Computed values

With WC, we obtain for breithauptite (NiSb) (-1.5% uniaxial strain along [0001]) a calculated VBM–CBM gap of 0.00 eV.
With PBEsol, we obtain for RhPtCu2 in P4/mmm a calculated VBM–CBM gap of 0.00 eV.
With revPBE, we obtain for Ga2PSb in P3m1 a calculated VBM–CBM gap of 0.00 eV.
Calculations on L12 Ni₃Ge (on the lattice of Ni3Si) with LDA yield a calculated VBM–CBM gap of 0.00 eV.
Calculations on Ga2AlBN4 in P-42m (+1.5% biaxial strain in the (001) plane) with r2SCANh yield a calculated VBM–CBM gap of 4.07 eV.
With GW (G0W0@PBE), we obtain for CaF2 in Fm-3m (+1.5% uniaxial strain along [001]) a calculated VBM–CBM gap of 10.60 eV. Experimentally, unstrained CaF2 (Fm-3m) has a band gap of 12.1 eV.
With GW (G0W0@PBE), we obtain for rock-salt KCl in Fm-3m a calculated VBM–CBM gap of 8.07 eV. Experiment gives it a band gap of 8.5 eV (NaCl type).
Calculations on c-BN (-1% uniaxial strain along [110]) with HSE06 yield a calculated VBM–CBM gap of 5.71 eV. Measurements on unstrained BN (cubic, F-43m) find a band gap of 6.0 eV.
Calculations on ordered Ge₀.₂₅Si₀.₇₅ in P3m1 (-0.5% uniaxial strain along [0001]) with HSE06@PBE yield a calculated VBM–CBM gap of 0.91 eV.
Calculations on C11b Ti₂Pd with PBEsol yield a calculated VBM–CBM gap of 0.00 eV.
With HSEsol, we obtain for hexagonal ZnTe in P6₃mc a calculated VBM–CBM gap of 2.16 eV. In the lab, ZnTe (P63mc) shows a band gap of 2.3 eV (nanostructure, micro-photoluminescence of single nanowires at room temperature).
With HSE06@PBE, we obtain for rock-salt SrS (+3.6% uniaxial strain along [111], other dimensions held) a calculated VBM–CBM gap of 3.50 eV. When unstrained SrS (rock salt, Fm-3m) is measured, the band gap is 4.3 eV (indirect).
Calculations on chalcopyrite LiGaSe₂ with HSE06 yield a calculated VBM–CBM gap of 3.22 eV. When LiGaSe2 (I-42d) is measured, the band gap is 3.4 eV (powder, optical band gap).
Calculations on Ca₃SbCl₃ in Pm3̄m with HSE06@PBE yield a calculated VBM–CBM gap of 2.76 eV.
With HSE06@PBE, we obtain for GaAl₂PSb₂ in Cm a calculated VBM–CBM gap of 1.33 eV.
Calculations on ordered In₀.₅Ga₀.₅N in R3m with HSE06 yield a calculated VBM–CBM gap of 1.30 eV. In experiments on In0.5Ga0.5N (alloy, wurtzite, P63mc), the band gap is 1.75 eV (film, 295 K, optical absorption).